| Crystal | Space group | Case | Method | Remark | Highest phonon wavenumber at q = 0 (without LO–TO splitting) [cm⁻¹] | measured |
|---|---|---|---|---|---|---|
| rhombohedral Sr2BiI | R-3m | - | PET-OMAD-S (machine-learned potential) | without LO-TO splitting | 124 | - |
| pyrite-type SnO2 | Pa-3 | +1% uniaxial strain along [111] | PBEsol | without LO-TO splitting | 627 | unstrained SnO2 (rutile, P42/mnm): highest zone-centre phonon = 777 cm⁻¹ (single crystal, B2g mode) |
| tetragonal K2NaNbO4 | I-4 | - | PBEsol | without LO-TO splitting | 804 | - |
| tetragonal Ca2AuAg | P4/mmm | - | HISS+SOC | without LO-TO splitting | 191 | - |
| CuAu-ordered CuInS2 | P-4m2 | +1.5% biaxial strain in the (110) plane | BEEF-vdW | without LO-TO splitting | 277 | unstrained CuInS2 (I-42d): highest zone-centre phonon = 328 cm⁻¹ (infrared spectroscopy) |
| trigonal CaZn3SSe3 | P3m1 | - | PBEsol | without LO-TO splitting | 320 | - |
| tetradymite-type Bi2Se2Te | - | at 3 GPa | rev-vdW-DF2 | without LO-TO splitting | 173 | Bi2Se2Te (rhombohedral tetradymite-type, R-3m) at ambient pressure: highest zone-centre phonon = 159 cm⁻¹ (300 K, polarised micro-Raman) |
| rhombohedral Ti3N4 | R-3m | - | PET-OMAD-S (machine-learned potential) | without LO-TO splitting | 712 | - |
| monoclinic Zn5Se3STe | Cm | -1% biaxial strain in the (001) plane | r2SCAN | without LO-TO splitting | 310 | - |
| tetragonal Fe2CoGe | P4/mmm | +1% biaxial strain in the (100) plane, other dimensions held | PBEsol | without LO-TO splitting | 281 | - |
| tetragonal TaNbN | P4/nmm | - | LDA | without LO-TO splitting | 605 | - |
| tetragonal AgInTe2 | I-42d | at 2 GPa | PET-MAD-S 1.6 (machine-learned potential) | without LO-TO splitting | 172 | AgInTe2 (I-42d) at ambient pressure: highest zone-centre phonon = 168 cm⁻¹ (far-infrared reflectivity) |